Simulation summary

Q: What does HSE06 give for BeK₂O₈S₂ in P1?
A: The enthalpy of formation is -1.9 eV atom⁻¹.
Experimentally, BeK2O8S2 (phase not stated) has a formation enthalpy of -2672.3 kJ/mol (298 K).

Q: What does PBE give for O₄SiZn₂ phase II?
A: The enthalpy of formation is -2.0 eV atom⁻¹.
In experiments on O4SiZn2 (R-3), the formation enthalpy is -1636.7 kJ/mol (298 K).

Q: What does PBEsol give for Pt₂V in Cmcm?
A: The enthalpy of formation is -0.6 eV atom⁻¹.
When Pt2V (Immm) is measured, the formation enthalpy is -111.6 kJ/mol (direct synthesis calorimetry at 1473 K).

Q: What does r²SCAN give for MnO₄Sr in I4₁/amd?
A: The enthalpy of formation is -2.2 eV atom⁻¹.

Task: estimate the r2SCAN+U result for Co₄K₃O₈ in P4mm.
Answer: enthalpy of formation -1.3 eV atom⁻¹

Q: What does r2SCAN+D4 give for AgS in C2/m?
A: The enthalpy of formation is 0.0 eV atom⁻¹.

Q: What does r²SCAN give for KSe₃Ta in P6₃mc?
A: The enthalpy of formation is -1.1 eV atom⁻¹.

Task: estimate the PBE result for HfTa2O7 in Ima2.
Answer: enthalpy of formation -3.0 eV atom⁻¹

Task: estimate the PBE result for Au₂Na in Fd3̄m.
Answer: enthalpy of formation -0.4 eV atom⁻¹

Task: estimate the r²SCAN result for La₅NiSn₂ in Fmmm.
Answer: enthalpy of formation -0.6 eV atom⁻¹

Task: estimate the r2SCAN+U result for Ca₃FeO₅Sr in P2/m.
Answer: enthalpy of formation -2.8 eV atom⁻¹

Q: What does r²SCAN give for Mn₄N₂O in P4₂/nmc?
A: The enthalpy of formation is -0.8 eV atom⁻¹.

Q: What does PBE give for Al₂NpRh₂ in I4/mmm?
A: The enthalpy of formation is -0.5 eV atom⁻¹.

Task: estimate the r²SCAN result for Cs₅F₉Pb₂ in R32.
Answer: enthalpy of formation -2.7 eV atom⁻¹

Task: estimate the HSE06 result for FeLi₂O₃ in Fddd.
Answer: enthalpy of formation -1.8 eV atom⁻¹

Task: estimate the r²SCAN result for B₂BaBe₂O₆ in P4₂/nmc.
Answer: enthalpy of formation -2.8 eV atom⁻¹

Task: estimate the r2SCAN+rVV10 result for Ba₂GdKSe₄ in I4/mmm.
Answer: enthalpy of formation -2.1 eV atom⁻¹

Q: What does r2SCAN+rVV10 give for BrNU in Pmmn?
A: The enthalpy of formation is -1.7 eV atom⁻¹.

Q: What does PBE give for B₉U in R3̄m?
A: The enthalpy of formation is -0.3 eV atom⁻¹.

Task: estimate the r2SCAN0 result for Cs2BaCaCl6 in Fm-3m.
Answer: enthalpy of formation -2.6 eV atom⁻¹

Task: estimate the r2SCAN+rVV10 result for KLuZnSe3 in Cmcm.
Answer: enthalpy of formation -1.6 eV atom⁻¹

Q: What does r²SCAN give for Cl₄GeRb₂ in I4/mmm?
A: The enthalpy of formation is -1.7 eV atom⁻¹.

Task: estimate the r2SCAN+rVV10 result for chalcopyrite CuGaTe2 in I-42d.
Answer: enthalpy of formation -0.3 eV atom⁻¹
When it is measured, the formation enthalpy is -168.2 kJ/mol.

Task: estimate the r²SCAN result for CrCoB8 in P21212.
Answer: enthalpy of formation -0.1 eV atom⁻¹